Zr2CdAl in P4/mmm, on the lattice of Zr2ZnAl | HSE | calculated bandgap energy: 0.00 eV
Sc-Ni-Ga compound ScNi₃Ga₂ in P6₃/mmc, no. 194, [0001] axis strained by -3%, remaining dimensions unchanged | mTASK | calculated bandgap energy: 0.00 eV
Ra-Cr-Bi compound RaCr₂Bi₂ in I4/mmm, no. 139, at a pressure of 1.5 GPa | HSE | calculated bandgap energy: 0.00 eV
ordered Hf₀.₅Ti₀.₅S₀.₅Se₁.₅ in Pm, no. 6, +3% [010]/[100] shear strain | rev-vdW-DF2 | calculated bandgap energy: 0.00 eV
ordered Mg₀.₂Hg₀.₈S₀.₈Se₀.₂ in Imm2, no. 44 | DFT-LDA | calculated bandgap energy: 0.00 eV
trigonal selenium, [112̄0] axis strained by +4.5%, remaining dimensions unchanged | MS2 | calculated bandgap energy: 1.27 eV; vs experimental value: unstrained Se (gray, helical chains, P3121): band gap 1.84 eV
strontium gold tin selenide (SrAu₂SnSe₄) in I222, no. 23, at a pressure of 8 GPa | DFT-LDA | calculated bandgap energy: 0.00 eV
GeSi4C2 in R3m, +0.5% biaxial strain in the (0001) plane | HSE | calculated bandgap energy: 0.00 eV
SrC2 in P-1, started as P-1 (form 1) | HSE | calculated bandgap energy: 3.06 eV
C₁₄H₁₆Cl₂N₂O₆ in P1̄, no. 2, (100) biaxial strain, ε_∥ = +2.4%, ε_⊥ = 0 | rev-vdW-DF2 | calculated bandgap energy: 1.47 eV
potassium uranium telluride (KU₂Te₆) in Immm, no. 71, [001] axis strained uniaxially by +0.75% | HSE | calculated bandgap energy: 0.00 eV
sodium scandium telluride (NaScTe₂) in R3̄m, no. 166 | r²SCAN | calculated bandgap energy: 1.01 eV; vs experimental value: band gap 1.2 eV (powder, optical absorption)
ordered In₀.₆Al₀.₄P in R3m, no. 160 | GW (G₀W₀@PBEsol) | calculated bandgap energy: 1.62 eV; vs experimental value: In0.6Al0.4P (alloy, P63mc): band gap 2.23 eV (nanostructure, 300 K, photoluminescence)
C₇H₁₂Cl₆N₆O₆ in C2, no. 5, at a pressure of 1 GPa | HSE06+D3(BJ) | calculated bandgap energy: 5.51 eV
silver aluminum tin oxide (AgAlSnO₄) in I4̄, no. 82 | HSE | calculated bandgap energy: 1.02 eV
hafnium vanadium fluoride (HfVF₆) in Fm3̄m, no. 225 | HSE | calculated bandgap energy: 3.85 eV
CH3N3O2Se in P-1 | HSE06+D3 | calculated bandgap energy: 5.13 eV
tungsten disulfide (WS₂) in P6̄m2, no. 187, at a pressure of 1 GPa | DSH | calculated bandgap energy: 1.70 eV; vs experimental value: WS2 (P-6m2): optical gap 2.02 eV (film, 1 layer, photoluminescence band centre)
CaTiIrAl in P4/nmm, -1.5% biaxial strain in the (110) plane | HSE | calculated bandgap energy: 0.00 eV
BC₅Cl₂MnO₅ in Fdd2, no. 43, at a pressure of 2 GPa | HSE06+D3 | calculated bandgap energy: 5.01 eV
Ca4Cu3Zn in Pmm2 | OFR2 | calculated bandgap energy: 0.00 eV
Al₃Ga₃N₅P in Pmm2, no. 25, [010] axis strained uniaxially by -0.5% | r²SCAN | calculated bandgap energy: 0.00 eV
SnPt2Se6 in C2/m, +0.5% uniaxial strain along [010] | DFT-LDA | calculated bandgap energy: 0.41 eV
GeSc₂Te₄ in C2/m, no. 12 | DFT-LDA | calculated bandgap energy: 0.24 eV